Calculated properties

crystal, space group, case, functional, remark, ΔEf [eV atom⁻¹], lab value
Mn2Rh2Co2AlGa, "P-4m2, no. 115", 2/2 superlattice, DFT (r2SCAN), -, -0.52, -
molybdenum phosphide (MoP), "P63/mmc, no. 194", -, DFT (LDA), -, -0.73, -
CdPbZr6, "P4/nmm, no. 129", 2/2 superlattice, MS1, doubtful: it includes the strain energy of another functional's geometry, -0.19, -
caesium cadmium bromide (CsCdBr3), "P63/mmc, no. 194", -, DFT (PBEsol), -, -1.40, "formation enthalpy -743 kJ/mol (powder, 298.1 K, solution calorimetry)"
Hf2Ge, I4/mcm, -, rMS-RPBEl, doubtful: it includes the strain energy of another functional's geometry, -0.71, -
VMoC2, "P3m1, no. 156", 4/4 superlattice, PET-OMat-S (machine-learned potential), -, -0.19, -
ScCoBC, "Pmm2, no. 25", 2/2 superlattice, hybrid DFT (HSE06), -, -0.19, -
CdHgRu4P2, "Amm2, no. 38", 1/1 superlattice, DFT (LDA), doubtful: it includes the strain energy of another functional's geometry, -0.28, -
nickel dioxide (NiO2), -, two-dimensional crystal, r²SCAN+D3(BJ), -, -0.84, -
Nb2Pd3Pt3, "Pmmn, no. 59", 2/2 superlattice, DFT (PBEsol), -, -0.59, -
PtNi4, "I4/m, no. 87", -, DFT (PBEsol), -, -0.05, -
Ti2Co2SiGe, P21/m, 2 + 2 superlattice, hybrid DFT (HSE06), -, -0.57, -
NbCu2, "Fd-3m, no. 227", -, hybrid DFT (HSE06), doubtful: it includes the strain energy of another functional's geometry, 0.16, -
SrY2H8, "P4/mmm, no. 123", -, DFT (PBEsol), -, -0.42, -
BaLa2Co, "R3m, no. 160", -, r²SCAN+rVV10, -, 0.07, -
Sn6TeSe, Pmmm, 1 + 1 superlattice, SevenNet-0 (machine-learned potential), -, -0.17, -
B11 TiAu, "P4/nmm, no. 129", -, RPA@r²SCAN, -, -0.45, -
Ir3Si2, "P-3m1, no. 164", -, DFT (PBEsol), -, -0.65, -
Gd2BiO2, I4/mmm, -, DFT (r2SCAN), -, -2.86, -
Ca4Zn2Al, "R-3m, no. 166", -, DFT (LDA), doubtful: it includes the strain energy of another functional's geometry, -0.16, -
B2 MgY, -, -, WC, -, -0.10, formation enthalpy -25.2 kJ/mol (powder)
TaMoN, "P4/nmm, no. 129", -, DFT (LDA), doubtful: it includes the strain energy of another functional's geometry, -1.03, -
FeNiZn4Cd2, "P4/mmm, no. 123", -, DFT (r2SCAN), doubtful: it includes the strain energy of another functional's geometry, 0.08, -
Ag2AlInSe4, Pm, 1 + 1 superlattice, SCAN+rVV10, doubtful: it includes the strain energy of another functional's geometry, -0.47, -